First-principles data

| Crystal | Symmetry | Case | Method | Remark | Result | experiment |
|---|---|---|---|---|---|---|
| NiPdPt<sub>2</sub>Co<sub>2</sub> | No. 99 | - | DFT (PBEsol) | - | heat of formation -0.04 eV/atom | - |
| Ti4O4TeS3 | I4mm | - | r²SCAN+D3(BJ) | - | heat of formation -2.20 eV/atom | - |
| Ni<sub>2</sub>Pd<sub>2</sub>Ti<sub>3</sub>P<sub>4</sub> | No. 6 | on the lattice of Zr3Pd2Ni2P4 | DFT (r2SCAN) | - | mean density of states in a window of roughly ±0.4 eV centred on E<sub>F</sub> 0.463 states/eV per atom | - |
| HfSi<sub>5</sub>N<sub>8</sub> | No. 82 | - | DFT (PBEsol) | - | V/N 10.6 Å^3/atom | - |
| HgZn<sub>2</sub>S<sub>2</sub>Te | No. 119 | at 1.5 GPa | GLLB-SC | - | hole conductivity effective mass (directional harmonic mean) 0.217 m_0 | - |
| C17H22O5S | P1 | at 6 GPa | r²SCAN+D3(BJ) | doubtful: the cell isn't fully relaxed | V/N 7.1 Å^3/atom | C17H22O5S (P1) at ambient pressure: volume 9.11 Å³/atom (100 K, diffraction) |
| Sr<sub>2</sub>NCl | No. 166 | - | DFT (r2SCAN) | - | lowest ω<sub>opt</sub>(Γ) (< 0 if imaginary) 109.3 cm⁻¹ | - |
| CuBa<sub>2</sub>B<sub>2</sub>O<sub>6</sub> | No. 166 | - | DFT (PBEsol) | - | mean density of states in a window of roughly ±0.4 eV centred on E<sub>F</sub> 0.206 states/eV per atom; spin polarization near E<sub>F</sub> -84.77 %; largest local spin magnetic moment μ<sub>spin</sub> 0.644 μ_B | - |
| YbH<sub>4</sub>N<sub>2</sub> | No. 141 | - | hybrid DFT (HSE06) | 4f levels left out | calculated bandgap 3.92 eV | - |
| BeTe | P-3m1 | - | SevenNet-0+D3(BJ) (machine-learned potential) | doubtful: it relaxed to a cell whose proportions differ from the given one's by over 8% | V/N 21.9 Å^3/atom | - |
| MnC18N5H16O4 | P-1 | +3% uniaxial strain along [001] | rVV10 | - | V/N 9.7 Å^3/atom | unstrained MnC18N5H16O4 (P-1): volume 9.96 Å³/atom (296 K, diffraction) |
| Co<sub>5</sub>IrMo<sub>2</sub> | No. 38 | - | PBEsol+DMFT | - | largest long-lived d-shell local moment in the paramagnetic state 0.379 μ_B; largest instantaneous d-shell magnetic moment 1.772 μ_B; quasi-particle mass in units of the bare band mass 1.567 | - |
| NbTaB<sub>4</sub> | No. 71 | - | r²SCAN+SOC | - | mean density of states in a window of roughly ±0.4 eV centred on E<sub>F</sub> 0.302 states/eV per atom; energy relative to the ordered P6/mmm structure -0.333 meV/atom | - |
| Al<sub>4</sub>Au<sub>3</sub>AgO<sub>8</sub> | No. 166 | - | mTASK | - | conduction-band effective mass 0.64 m_0 | - |
| PF<sub>3</sub> | No. 173 | at 3 GPa | rev-vdW-DF2 | - | a-axis lattice constant 5.355 angstrom; c-axis length 4.506 angstrom; mass per unit volume 2.610 g cm⁻³; mean NN distance 1.610 angstrom; d<sub>min</sub>(P–first shell) 1.610 angstrom; distance from phosphorus to the furthest atom in its first coordination sphere 1.610 angstrom | - |
| W<sub>5</sub>SiN<sub>6</sub> | No. 156 | - | rev-vdW-DF2 | - | mean density of states in a window of roughly ±0.4 eV centred on E<sub>F</sub> 0.501 states/eV per atom | - |